{"compound": "Bi2AuCuTe6", "space_group": "Cm", "system": "+1.6% uniaxial strain along [001]", "method": "PBEsol", "volume [Å³/atom]": 32.6}
{"compound": "PbAl3Zn6Sr3Ge2", "space_group": "Fmm2", "method": "PBEsol", "density of states within about 0.4 eV of the Fermi level [states/eV per atom]": 0.272}
{"compound": "Ta2Mg2O7", "space_group": "C2/m", "system": "-0.5% uniaxial strain along [100]", "method": "mBJ", "theoretical smallest direct gap [eV]": 5.314}
{"compound": "ZnRu2Nb", "space_group": "Fm-3m", "method": "r2SCAN", "bulk modulus [GPa]": 233}
{"compound": "CdCl3", "space_group": "C2", "method": "r2SCAN", "remark": "doubtful: it relaxed to a cell whose proportions differ from the given one's by over 8%", "formation energy [eV/atom]": -0.93}
{"compound": "Ag3Au4", "space_group": "Immm", "method": "optB88-vdW", "density of states within about 0.2 eV of the Fermi level [states/eV per atom]": 0.235}
{"compound": "PbGe2Cl6", "space_group": "C2/m", "system": "-3% uniaxial strain along [100]", "method": "r2SCAN+rVV10", "theoretical smallest direct gap [eV]": 3.147}
{"compound": "Pb2HgCa4", "space_group": "R-3m", "method": "PBEsol", "bulk modulus [GPa]": 35}
{"compound": "Mn2Sr3O5", "space_group": "Cmmm", "method": "PBEsol", "formation energy [eV/atom]": -2.28}
{"compound": "LiPt2Mn", "space_group": "Fm-3m", "method": "r2SCAN", "remark": "not the ground state", "formation energy [eV/atom]": -0.62}
{"compound": "Al3Ga2As4Sb", "space_group": "Imm2", "method": "PBEsol", "longitudinal speed of sound in a polycrystal [km/s]": 5.132, "transverse speed of sound in a polycrystal [km/s]": 2.915, "elastic Debye temperature [K]": 334.5}
{"compound": "BaCr2O5", "space_group": "Pmmn", "system": "+4.5% uniaxial strain along [001]", "method": "PBEsol+U", "largest spin moment on one atom [μB]": 2.020}
{"compound": "alpha-ruthenocene (C10H10Ru)", "system": "+3% shear strain between [100] and [001]", "method": "TASK", "remark": "doubtful", "hole mass (harmonic mean over directions) [m_e]": 6.532}
{"compound": "Sc2MgGeO5", "space_group": "P3m1", "method": "rev-vdW-DF2", "theoretical smallest direct gap [eV]": 2.477}
{"compound": "GaAlRh2Fe2Ti2", "space_group": "P-4m2", "method": "r2SCAN", "elastic constant C33 [GPa]": 380.6, "elastic constant C44 [GPa]": 130.8, "Poisson's ratio (Hill average)": 0.252, "longitudinal speed of sound in a polycrystal [km/s]": 6.888, "transverse speed of sound in a polycrystal [km/s]": 3.968, "elastic Debye temperature [K]": 557.6}
{"compound": "AgRbSiCl6", "space_group": "P312", "method": "LDA", "volume [Å³/atom]": 26.6}
{"compound": "Pt4Fe5", "space_group": "I4/mmm", "system": "spins alternating (001) planes", "method": "TM", "density of states within about 0.4 eV of the Fermi level [states/eV per atom]": 0.972, "largest spin moment on one atom [μB]": 2.611}
{"compound": "SrZnO2 (strontium zinc oxide)", "space_group": "R-3m", "method": "vdW-DF2", "volume [Å³/atom]": 20.2, "measured": "SrZnO2 (Pnma): volume 13.90 Å³/atom (diffraction)"}
{"compound": "WSe2", "space_group": "P-6m2", "system": "+3.6% shear strain between [11-20] and [1-100]", "method": "mTASK", "hole mass (harmonic mean over directions) [m_e]": 0.903, "measured": "WSe2 (1H monolayer, P63/mmc): hole mass 0.42 m_e (monolayer, doped, scanning SET compressibility)"}
{"compound": "Sc2Mg4N", "space_group": "I4/mmm", "method": "r2SCAN", "formation energy [eV/atom]": -0.15}
{"compound": "Ca2MnMoO6", "space_group": "I4/m", "method": "PET-OMat-S (machine-learned potential)", "volume [Å³/atom]": 12.4}
{"compound": "SnAt2", "space_group": "R-3m", "method": "rVV10", "lowest optical phonon at the zone centre (negative if imaginary) [cm⁻¹]": 16.34}
{"compound": "Ti4Sn3SrO12", "space_group": "Amm2", "system": "-1% uniaxial strain along [010]", "method": "PET-OMat-S (machine-learned potential)", "volume [Å³/atom]": 14.1}
{"compound": "Zn6PbTe7", "space_group": "R3m", "system": "on the lattice of CdZn6Te7", "method": "WC", "theoretical band gap [eV]": 0.79}
{"compound": "Co6Nb7", "space_group": "R-3m", "system": "+2% uniaxial strain along [1-100], other dimensions held", "method": "PET-OMAD-S (machine-learned potential)", "energy relative to the unstrained cell [meV/atom]": 5.011, "uniaxial stress, positive in tension [GPa]": 5.732}
{"compound": "Sn2Sb2Te3S2", "space_group": "Cm", "system": "-1.5% biaxial strain in the (100) plane", "method": "LDA", "remark": "doubtful", "energy relative to the unstrained cell [meV/atom]": 4.887}
{"compound": "GeSb2Te4", "system": "sheet", "method": "HSE06@PBE", "remark": "doubtful", "ionization energy [eV]": 5.15}
{"compound": "Pb2FeTaO6 (lead iron tantalate)", "space_group": "Pmm2", "system": "+2% uniaxial strain along [001]", "method": "PBEsol", "remark": "not the ground state", "density of states within about 0.2 eV of the Fermi level [states/eV per atom]": 0.298, "spin polarisation near the Fermi level [%]": -50.27, "largest spin moment on one atom [μB]": 3.421, "energy relative to the unstrained cell [meV/atom]": 2.147, "uniaxial stress, positive in tension [GPa]": 2.644, "measured": "unstrained Pb2FeTaO6 (alloy, R3m): ordered moment 3.08 μB (for Fe, 10 K, neutron powder diffraction)"}
{"compound": "Al3S4", "space_group": "C2/m", "method": "r2SCAN", "density of states within about 0.2 eV of the Fermi level [states/eV per atom]": 0.158}
{"compound": "Pt2Ta3ZrGe4", "space_group": "Cm", "system": "+1% uniaxial strain along [001]", "method": "r2SCAN", "lattice constant a [Å]": 10.61, "lattice constant b [Å]": 3.668, "lattice constant c [Å]": 9.827, "density [g/cm³]": 12.92, "mean distance to the nearest neighbour [Å]": 2.555, "shortest distance from Ge to its first shell of neighbours [Å]": 2.395}
{"compound": "Ga2Ca2O5", "space_group": "Ima2", "system": "+2% biaxial strain in the (001) plane, other dimensions held", "method": "GW (G₀W₀@HSE06)", "theoretical band gap [eV]": 4.41}
{"compound": "CaS2C2O6F6", "space_group": "R-3", "system": "+2.4% biaxial strain in the (0001) plane", "method": "rev-vdW-DF2", "theoretical smallest direct gap [eV]": 6.486}